DFT results

r2SCAN+D3(BJ) gives Bi at the As position in thortveitite-type magnesium diarsenate (No. 12) (1 in 6) (remark: doubtful: it includes the strain energy of another functional's geometry) a substitution energy of 3.43 eV.
AM05 predicts that the (110) facet of GeNiSi (No. 216) (5.9 Å film) has a density of states within about 0.2 eV of the Fermi level of 0.557 states/eV per atom.
Experiment gives GeS (Pnma) a smallest direct gap of 1.59 eV (single crystal, 295 K, photoreflectance). HSE06@PBE gives orthorhombic germanium(II) sulfide a theoretical smallest direct gap of 1.799 eV.
DFT (PBE) gives the (010) facet of nisbite (nickel diantimonide) (9.6 Å film) a mean distance to the nearest neighbour of 2.519 Å, a distance between the film's outermost nuclei of 8.125 Å and a shortest distance between two atoms of 2.478 Å.
rVV10 gives Ba2Pd4Bi3As (No. 107) (remark: doubtful: it includes the strain energy of another functional's geometry) an energy of mixing from BaPd2As2 and BaPd2Bi2 in the P4/mmm structure of 16.16 meV/atom.
rev-vdW-DF2 gives Bi at the S position (site 1 of 2) in ZnPS3 (No. 12) (1 in 18) a lattice constant a of 5.996 Å, a lattice constant b of 10.47 Å, a lattice constant c of 6.832 Å, a mean distance from the doped site to its nearest neighbour of 2.682 Å and a change in volume per atom of 3.543 %.
DFT (PBE) gives Ga at the Zn position in stannite-type copper zinc tin sulphide (1 in 4) (remark: doubtful) a mean distance from the doped site to its 4 nearest neighbours of 2.331 Å.
DFT (PBEsol) gives Hf2GeSi3N8 (No. 8) (remark: doubtful: it includes the strain energy of another functional's geometry) an energy of mixing from Ge3Si3N8 and Hf3Si3N8 in the Imm2 structure of 74.13 meV/atom.